Calculated properties

When BaTeO<sub>3</sub> (space group No. 148) is calculated with DFT-HSE06, the calculated band gap is 5.27 eV. In the lab, BaTeO3 (P21/m) shows an optical gap of 3.8 eV (from a Tauc plot for direct transitions, at an unstated temperature, by diffuse reflectance, on a powder).